First-principles data

1. K3NbS4 (Pnma): r²SCAN+rVV10 calculated E_g 2.7 eV
2. rocksalt CrN: DFT-r2SCAN highest magnetic moment on any atom 2.33 μ_B, μ_0M_s 0.00 T, energy advantage of parallel spin alignment over the best alternative arrangement -249 meV per magnetic atom; vs experiment: ordered moment 2.4 μB (for Cr, in the orthorhombic phase below the Néel point, by neutron diffraction)
3. Pd2SbTe (P-6m2): DFT-r2SCAN K_0 109 GPa
4. Ni2Pt3 (I4/mmm): DFT-r2SCAN formation energy from the elements -0.1 eV atom⁻¹
5. MgO3Si post-perovskite (Cmcm): DFT-r2SCAN net magnetization 0.0 μ_B/atom
6. Heusler AlCo2Ti (110) (Fm-3m): DFT-r2SCAN work function Φ 4.5 eV
7. CuGeAsS (R3m), (11-20) surface: DFT-r2SCAN molecular H2O adsorption energy (DFT, r2SCAN) -0.71 eV
8. Mg4STe3 (110) (Pmn21): r²SCAN+rVV10 VBM depth below vacuum 6.2 eV
9. ThNi2Al3 (P6/mmm): r²SCAN, from the Fermi surface average Drude plasma frequency 4.78 eV
10. CuGe4Hf4 (11-2) (C2/m): DFT-r2SCAN energy of fluorine adsorption with the regularized-restored SCAN (r²SCAN) functional -1.95 eV
11. Cd4Ga6Pd7 (Im-3m): DFT-r2SCAN ρ 9.50 g/cm3, decomposition energy (negative if stable) 92 meV per atom, energy of cohesion 3.38 eV atom⁻¹, N(E_F) 0.39 per eV per atom
12. O6VY3 (Cmc21), neutral vanadium monovacancy: r²SCAN+U M_tot(with vacancy) − M_tot(pristine) -5 μ_B